Computed values

Compound  Space group  Case  Functional  Remark  Result  experiment
ZrTiSi2  Pmc21  -  PW91  -  electronic DOS in a window of about ±0.4 eV centered on the Fermi energy 0.376 states/eV per atom  -
WMo<sub>3</sub>S<sub>2</sub>Te<sub>6</sub>  Imm2, No. 44  -  DFT-LDA  -  theoretical electronic band gap 0.43 eV  -
wurtzite BeTe  P6<sub>3</sub>mc, No. 186  -1.5% biaxial strain in the (0001) plane  vdW-DF-C09  -  mean atomic volume 21.8 Å³/atom  -
Mn<sub>2</sub>Ta<sub>2</sub>O<sub>7</sub>  Fd-3m, No. 227  -  DFT (PBE)  not the ground state  theoretical electronic band gap 1.28 eV  -
GeSi<sub>5</sub>N<sub>8</sub>  Pm, No. 6  +2.25% biaxial strain in the (001) plane  DFT (PBEsol)  -  theoretical lowest direct band-gap energy E<sub>dir</sub> 3.876 eV  -
CrSBr  Pmmn  spins alternating (010) planes  LDA+U  -  largest single-site spin moment (m<sub>max</sub>) 2.844 μ_B  CrSBr (Pmmn): ordered moment = 3.09 μB (for Cr, at 1.8 K, by neutron diffraction, on a powder)
Ta2O5  Cmmm  +1.6% biaxial strain in the (001) plane  SCAN  doubtful  effective mass of electrons 0.42 m₀  -
Bi<sub>2</sub>Sb<sub>4</sub>Te<sub>9</sub>  -  isolated sheet, +2% biaxial strain in its plane  DFT (PBE)  -  effective mass of electrons 0.09 m₀  -
HfNi<sub>2</sub>Si<sub>2</sub>  I4/mmm, No. 139  +1.2% biaxial strain in the (001) plane  PBE+SOC  -  electronic DOS in a window of about ±0.2 eV centered on the Fermi energy 0.510 states/eV per atom  -
WMoS<sub>4</sub>  P-6m2, No. 187  at 1.5 GPa  DFT-LDA  -  theoretical electronic band gap 0.62 eV  WMoS4 (alloy, P63/mmc) at ambient pressure: band gap = 1.4 eV (photoluminescence at ambient conditions)
BaSrHfZrO<sub>6</sub>  P4<sub>2</sub>/m, No. 84  on the lattice of BaSrZrTiO6  DFT (PBEsol)  -  theoretical lowest direct band-gap energy E<sub>dir</sub> 3.807 eV  -
CsW<sub>2</sub>O<sub>6</sub>  Fd-3m, No. 227  -1.5% biaxial strain in the (001) plane  PET-MAD-S 1.6 (machine-learned potential)  -  strain energy 4.837 meV per atom; avg. in-plane stress (+ = tension) -3.495 GPa  -
Ga3PAsSb  Imm2  +0.5% biaxial strain in the (001) plane  DFT (PBEsol)  -  strain energy 0.333 meV per atom; avg. in-plane stress (+ = tension) 0.537 GPa  -
In<sub>4</sub>SSe<sub>5</sub>  -  isolated sheet  PET-OMat-S (machine-learned potential)  -  formation energy per atom -0.49 eV atom⁻¹  -
Ta2CrMoP4  P3m1  -  PET-OMat-S (machine-learned potential)  -  isotropic shear modulus μ (Hill approximation) 119.1 GPa; aggregate Young's modulus Y (VRH) 296.7 GPa; stiffness matrix element C11 282.6 GPa; stiffness matrix element C12 111.3 GPa; stiffness matrix element C13 145.7 GPa; stiffness matrix element C33 428.0 GPa  -
KBiHf<sub>2</sub>S<sub>6</sub>  P4/mmm, No. 123  -  DFT (PBE)  -  mean atomic volume 24.5 Å³/atom  -
La<sub>2</sub>ScAlO<sub>6</sub>  P4/mmm, No. 123  -  DFT (PBEsol)  -  directional harmonic mean hole mass ⟨1/m<sub>h</sub>*⟩⁻¹ 0.741 m₀  -
W<sub>2</sub>MoS<sub>4</sub>Se<sub>2</sub>  P3m1, No. 156  +2% uniaxial strain along [0001]  PBE+D3(BJ)  doubtful  effective mass of electrons 0.56 m₀  -
La<sub>2</sub>CoNi<sub>7</sub>Zn<sub>2</sub>  P-6m2, No. 187  +1% biaxial strain in the (0001) plane  DFT (PBEsol)  -  ε<sub>zz</sub> (z normal to the (0001) plane) -0.699 %  -
delafossite PdCoO<sub>2</sub>  -  -4.5% uniaxial strain along [1-100]  DFT (PBEsol)  doubtful  electronic DOS in a window of about ±0.2 eV centered on the Fermi energy 0.175 states/eV per atom  -
zincblende HgS  -  -  PET-OMat-S (machine-learned potential)  doubtful: it includes the strain energy of another functional's geometry  formation energy per atom -0.12 eV atom⁻¹  formation enthalpy = -54 kJ/mol, or -0.28 eV/atom (black, cubic, 298 K)
SiGe  Pmna  -2% biaxial strain in the (001) plane  PET-MAD-S 1.6 (machine-learned potential)  -  strain energy 7.195 meV per atom; avg. in-plane stress (+ = tension) -2.791 GPa  -
Ta  Im-3m, No. 229  -  revPBE  -  stiffness matrix element C44 76.91 GPa  C44 = 81.82 GPa (single crystal, 300 K)
Si<sub>2</sub>CGe  P-4m2, No. 115  +2% uniaxial strain along [110]  r2SCAN meta-GGA  -  strain energy 3.632 meV per atom; axial stress under uniaxial loading (tensile positive) 4.029 GPa  -
GaAlAs<sub>2</sub>  P3m1, No. 156  -  DFT (PBE)  -  wavenumber of the lowest-lying optical phonon at the Brillouin zone centre (negative if imaginary) 63.40 1/cm  -
HfZr2Ti3N6  P3m1  +1% biaxial strain in the (11-20) plane, other dimensions held  DFT (PBE)  -  electronic DOS in a window of about ±0.4 eV centered on the Fermi energy 0.395 states/eV per atom; strain energy 3.923 meV per atom; avg. in-plane stress (+ = tension) 5.892 GPa  -
In4Se3S  P3m1  -  PBEsol+D3  doubtful: the gap is so narrow that the bands may be inverted  directional harmonic mean hole mass ⟨1/m<sub>h</sub>*⟩⁻¹ 0.097 m₀  -
BaSrPt<sub>2</sub>As<sub>2</sub>  P-3m1, No. 164  -  PET-OMAD-S (machine-learned potential)  -  isotropic shear modulus μ (Hill approximation) 25.09 GPa; aggregate Young's modulus Y (VRH) 67.45 GPa; stiffness matrix element C11 137.5 GPa; stiffness matrix element C12 99.80 GPa; stiffness matrix element C13 37.87 GPa; stiffness matrix element C33 80.17 GPa  -
PbZnSSe  P3m1, No. 156  -  GW (G0W0 from PBE)  -  theoretical lowest direct band-gap energy E<sub>dir</sub> 2.223 eV  -
Y<sub>2</sub>Co<sub>12</sub>Ge<sub>7</sub>  P-6, No. 174  -  DFT (PBE)  -  mean atomic volume 13.5 Å³/atom  -
tetragonal HfO<sub>2</sub>  -  +1% uniaxial strain along [001]  DFT (PBEsol)  -  mean atomic volume 10.9 Å³/atom  unstrained HfO2 (P21/c): volume = 11.53 Å³/atom (diffraction)
Sr2HfTiO6  Amm2  +1.5% biaxial strain in the (001) plane  PET-OMat-S+D3(BJ) (machine-learned potential)  -  strain energy 5.643 meV per atom; avg. in-plane stress (+ = tension) 4.480 GPa  -